Computed values

With DFT-PBE, we obtain for HgF₂ [P4₂/mnm] a net magnetic moment μ of 0.00 μ_B/atom.
With DFT-r2SCAN, we obtain for Mo₂Cu₃O₉ [P1̄] a mean atomic volume of 13.4 Å³/atom. Experimentally, Mo2Cu3O9 (Pna21) has a volume of 13.74 Å³/atom (diffraction).
Calculations on Aurivillius-phase Nb₂Bi₂BaO₉ with DFT-HSE06 yield a computed minimum vertical gap between the valence and conduction bands of 3.22 eV.
With GW (G₀W₀@r2SCAN), we obtain for Sc₂ZnS₄ thiospinel (start: r²SCAN) a computed energy gap of 2.08 eV. When it is measured, the band gap is 2.1 eV (spinel).